Computed values

SnVO₄ in I4₁md, #109 was studied in r²SCAN, where its cell volume per atom equals 10.9 A^3/atom.

Within r²SCAN, PdW23N48 in C222 is found to have a cell volume per atom of 20.6 A^3/atom.

Within r²SCAN+rVV10, In₂SnSe in I4̄2d, #122 is found to have a cell volume per atom of 32.6 A^3/atom.

Measurements on Cu2Hg2SF6 (Fd-3m) find a volume of 14.06 Å³/atom (diffraction). Within r²SCAN, Cu₂Hg₂SF₆ in Fd3̄m, #227 is found to have a cell volume per atom of 14.1 A^3/atom.

Within r²SCAN, Ta₃C in R3̄m, #166 is found to have a cell volume per atom of 15.0 A^3/atom.

Within r²SCAN, V₆CN₂ in P3̄1m, #162 is found to have a cell volume per atom of 10.5 A^3/atom.

K₅AgO₂Se in P4/mmm, #123 was studied in r²SCAN+rVV10, where its cell volume per atom equals 27.8 A^3/atom.

Within r²SCAN, Er₃Sb₂Se in Immm, #71 is found to have a cell volume per atom of 26.9 A^3/atom.

Within r²SCANh, SrMg₂Bi₂ in P3̄m1, #164 is found to have a cell volume per atom of 32.0 A^3/atom.

Within r²SCAN, RaCaO2 in Pnma is found to have a cell volume per atom of 18.6 A^3/atom.

Within r²SCAN+rVV10, Tl16Hg7RuTe16 in P1 is found to have a cell volume per atom of 33.2 A^3/atom.

Within r²SCAN, Nb5W3 in R-3m is found to have a cell volume per atom of 17.1 A^3/atom.